{"compound": "C8H6O4", "space_group": "P-1", "method": "HSE06", "calculated least direct gap [eV]": 3.69, "calculated band gap with spin-orbit coupling [eV]": 3.60}
{"compound": "Ca4SnSe5", "space_group": "C2/m", "method": "HSE06", "calculated least direct gap [eV]": 2.80, "calculated band gap with spin-orbit coupling [eV]": 2.48, "calculated least direct gap with spin-orbit coupling [eV]": 2.79, "measured": "Sn0.2Ca0.8Se (alloy, Fm-3m): band gap 2.0 eV (film)"}
{"compound": "K2PdBrCl3", "space_group": "Amm2", "method": "r²SCAN+rVV10", "calculated least direct gap [eV]": 1.51}
{"compound": "Rb3Ge2Br5Cl2", "space_group": "I4/mmm", "method": "HSE06", "calculated least direct gap [eV]": 1.34, "calculated band gap with spin-orbit coupling [eV]": 1.27}